First-principles data

At the vdW-DF-cx level, monoclinic CaSi2O5 (remark: doubtful: it includes the strain energy of another functional's geometry) shows a formation energy per atom of -3.17 eV atom⁻¹. Experimentally, CaSi2O5 (P-1) has a formation enthalpy of -2483 kJ/mol (by high-temperature oxide melt calorimetry).
At the r2SCAN+D3(BJ) level, monoclinic ZrSeS4 (P2/m) shows a formation energy per atom of -0.77 eV atom⁻¹.
At the DFT (PBEsol) level, tetragonal PtAgCu6 (P4/mmm) shows a formation energy per atom of -0.03 eV atom⁻¹.
According to PET-OMat-S (machine-learned potential), orthorhombic SrFe2Ga5 (Immm) has a formation energy per atom of -0.19 eV atom⁻¹.
According to DFT-LDA, orthorhombic PbMgSeTe (Pmn2_1) (remark: doubtful: it includes the strain energy of another functional's geometry) has a formation energy per atom of -0.68 eV atom⁻¹.
At the HSE06 hybrid DFT level, tetragonal Ba2Ag3Se2Te2 (I4/mmm) (remark: doubtful: it includes the strain energy of another functional's geometry) shows a formation energy per atom of -0.87 eV atom⁻¹.
According to SevenNet-l3i5+D3(BJ) (machine-learned potential), tetragonal LaNbO4 (I4_1/amd) has a formation energy per atom of -3.05 eV atom⁻¹.
According to PET-MAD-S 1.6 (machine-learned potential), rhombohedral La4AuAg2In (R-3m) has a formation energy per atom of -0.51 eV atom⁻¹.